DFT results

Nb₄Ni₄SiGe₃ [I4mm], -0.75% [110] uniaxial strain; GGA-PBEsol (remark: without LO-TO splitting); highest phonon wavenumber at q = 0 (without LO–TO splitting): 402 1/cm
strontium thioaluminate [I422]; PET-MAD-S 1.6 (machine-learned potential) (remark: without LO-TO splitting); highest phonon wavenumber at q = 0 (without LO–TO splitting): 519 1/cm
Sn2PbSi [R3m], on the lattice of Sn2GeSi; r²SCAN (remark: without LO-TO splitting); highest phonon wavenumber at q = 0 (without LO–TO splitting): 363 1/cm
Ti₂Mo₂Ru [I4/mmm]; GGA-PBEsol (remark: without LO-TO splitting); highest phonon wavenumber at q = 0 (without LO–TO splitting): 336 1/cm
YPt₃P [P4mm], -2% equibiaxial strain in (001); GGA-PBEsol (remark: without LO-TO splitting); highest phonon wavenumber at q = 0 (without LO–TO splitting): 457 1/cm
TiNbMoSi [P4mm]; PET-OMat-S (machine-learned potential) (remark: without LO-TO splitting); highest phonon wavenumber at q = 0 (without LO–TO splitting): 297 1/cm
Tl₂PdHgI₆ [C2/m]; GGA-PBEsol (remark: without LO-TO splitting); highest phonon wavenumber at q = 0 (without LO–TO splitting): 212 1/cm
V₃Re [P4/mmm]; PET-OMat-S (machine-learned potential) (remark: without LO-TO splitting); highest phonon wavenumber at q = 0 (without LO–TO splitting): 325 1/cm
Ti₄Te₃Se [C2], with the lattice vectors of Hf₄Te₃Se; GGA-PBEsol (remark: without LO-TO splitting); highest phonon wavenumber at q = 0 (without LO–TO splitting): 227 1/cm
LaNiO₂ [P4/mmm], -3% equibiaxial strain in (100); SevenNet-0 (machine-learned potential) (remark: without LO-TO splitting); highest phonon wavenumber at q = 0 (without LO–TO splitting): 516 1/cm
Cs₂Te₅ [C2/m]; PET-OMAD-S (machine-learned potential) (remark: without LO-TO splitting); highest phonon wavenumber at q = 0 (without LO–TO splitting): 140 1/cm
Cd₂SiSeS₃ [P1], with the lattice vectors of Hg₂SiSeS₃; PET-OMAD-S (machine-learned potential) (remark: without LO-TO splitting); highest phonon wavenumber at q = 0 (without LO–TO splitting): 504 1/cm
Sn3Ge5 [Amm2]; PET-OMat-S (machine-learned potential) (remark: without LO-TO splitting); highest phonon wavenumber at q = 0 (without LO–TO splitting): 237 1/cm
ottemannite Sn2S3 [Pnma], -1% biaxial strain in the (001) plane; r²SCAN+rVV10 (remark: without LO-TO splitting); highest phonon wavenumber at q = 0 (without LO–TO splitting): 325 1/cm
Zr₂AuAg [Cmmm], with the lattice vectors of Zr₂AuZn; PET-OMat-S (machine-learned potential) (remark: without LO-TO splitting); highest phonon wavenumber at q = 0 (without LO–TO splitting): 200 1/cm
GaAuBi₂ [R3m], pressure: 6 GPa; r²SCAN (remark: without LO-TO splitting); highest phonon wavenumber at q = 0 (without LO–TO splitting): 205 1/cm
TiSnPtSe6 [P3m1], +1.2% biaxial strain in the (0001) plane; rVV10 (remark: without LO-TO splitting); highest phonon wavenumber at q = 0 (without LO–TO splitting): 241 1/cm
CsSnH [Ama2]; GGA-PBEsol (remark: without LO-TO splitting); highest phonon wavenumber at q = 0 (without LO–TO splitting): 1522 1/cm
ScCoFeGe₂ [I4̄m2], -1.5% equibiaxial strain in (001); MACE-MPA-0 (machine-learned potential) (remark: without LO-TO splitting); highest phonon wavenumber at q = 0 (without LO–TO splitting): 266 1/cm
WSTe [R3m], at 1 GPa; rev-vdW-DF2 (remark: without LO-TO splitting); highest phonon wavenumber at q = 0 (without LO–TO splitting): 387 1/cm
SrCaYAgSe4 [P2/m], -0.8% biaxial strain in the (001) plane; r²SCAN (remark: without LO-TO splitting); highest phonon wavenumber at q = 0 (without LO–TO splitting): 233 1/cm
CsBeSb [P6̄m2]; PET-OMAD-S (machine-learned potential) (remark: without LO-TO splitting); highest phonon wavenumber at q = 0 (without LO–TO splitting): 479 1/cm
perovskite magnesium metagermanate; HSE (remark: without LO-TO splitting); highest phonon wavenumber at q = 0 (without LO–TO splitting): 790 1/cm; vs measured: MgGeO3 (R-3): highest zone-centre phonon = 719 cm⁻¹ (powder, 293 K, Raman spectroscopy)
Co₂RhNi₃Mg₆ [Immm], +2% equibiaxial strain in (001); PET-MAD-S 1.6 (machine-learned potential) (remark: without LO-TO splitting); highest phonon wavenumber at q = 0 (without LO–TO splitting): 329 1/cm
Cs4Li4PoTe3 [I4mm]; PET-MAD-S 1.6 (machine-learned potential) (remark: without LO-TO splitting); highest phonon wavenumber at q = 0 (without LO–TO splitting): 304 1/cm
Rb₂TlInBr₄ [P2/m]; r²SCAN (remark: without LO-TO splitting); highest phonon wavenumber at q = 0 (without LO–TO splitting): 92 1/cm
Sc2ZrGa [P4/mmm]; HSEsol (remark: without LO-TO splitting); highest phonon wavenumber at q = 0 (without LO–TO splitting): 212 1/cm
Ta₂MoPt [Fm3̄m]; HSE (remark: without LO-TO splitting); highest phonon wavenumber at q = 0 (without LO–TO splitting): 224 1/cm
Al₂AsSb [P4̄m2], +2.4% equibiaxial strain in (001); r²SCAN (remark: without LO-TO splitting); highest phonon wavenumber at q = 0 (without LO–TO splitting): 350 1/cm
Ge3Si3C2 [Pmm2], at 3 GPa; GGA-PBEsol (remark: without LO-TO splitting); highest phonon wavenumber at q = 0 (without LO–TO splitting): 629 1/cm
NaScO₂ [I4̄2d]; r²SCAN (remark: without LO-TO splitting); highest phonon wavenumber at q = 0 (without LO–TO splitting): 683 1/cm
TiCrRu₅Ir [Amm2], pressure: 4 GPa; PET-OMat-S (machine-learned potential) (remark: without LO-TO splitting); highest phonon wavenumber at q = 0 (without LO–TO splitting): 235 1/cm